Task: estimate the SevenNet-l3i5 (machine-learned potential) result for Ag2SiO3 in P212121 (+1.5% biaxial strain in the (001) plane).
Answer: V/N 14.1 Å3/atom
In the lab, unstrained Ag2SiO3 (P212121) shows a volume of 13.35 Å³/atom (diffraction).

Task: estimate the MS-PBEl result for Rb2IrCl2Br4 in I4/mmm, no. 139 (on the lattice of Cs2IrCl2Br4).
Answer: mean density of states in a window of roughly ±0.2 eV centred on EF 0.750 states/eV per atom, spin polarization around the Fermi energy -87.08 % and maximum spin magnetic moment on a single atom 0.624 μB

Task: estimate the r²SCAN result for Fe3GaCd2 in P4/mmm, no. 123.
Answer: formation energy per atom 0.20 eV atom⁻¹

Task: estimate the PET-MAD-S 1.6 (machine-learned potential) result for Sr4AsBr5 in C2/m, no. 12 (remark: without LO-TO splitting).
Answer: ω_max(Γ) 171 cm-1

Q: What does r2SCAN+D3(BJ) give for GaAl4B3N8 in P3m1, no. 156?
A: The theoretical Eg is 1.19 eV.

Q: What does PBEsol give for Mn6In2N in P4/mmm, no. 123?
A: The magnetic moment per atom is 1.22 μB per atom.

Task: estimate the WC result for MoMnGe in P-62m, no. 189.
Answer: mean density of states in a window of roughly ±0.2 eV centred on EF 0.663 states/eV per atom, spin polarization around the Fermi energy 14.30 % and maximum spin magnetic moment on a single atom 1.475 μB

Task: estimate the r²SCAN result for Zr3C2 in P4/mbm, no. 127.
Answer: volumetric mass density 7.254 g/cc, nearest-neighbor distance averaged over all atoms 2.171 Å, a-axis length 6.305 Å, unit cell dimension c 3.429 Å and average distance from the C site to its first coordination shell 1.634 Å

Task: estimate the PBEsol result for RuFeP4 in P2/m, no. 10 (+1% biaxial strain in the (001) plane).
Answer: energy relative to the unstrained structure 3.851 meV per atom and average in-plane stress (σxx + σyy)/2 (tensile > 0) 4.606 GPa

Q: What does rVV10 give for Na4Y2ScInS8 in C2/m, no. 12?
A: The theoretical smallest valence-to-conduction band gap at the same k-point is 1.133 eV.

Task: estimate the PET-OMAD-S (machine-learned potential) result for RbKH2S2O6 in P1, no. 1 (-1.5% uniaxial strain along [001]).
Answer: V/N 14.2 Å3/atom

Task: estimate the SevenNet-l3i5+D3(BJ) (machine-learned potential) result for ZrTe2O6 in P-3m1.
Answer: V/N 17.3 Å3/atom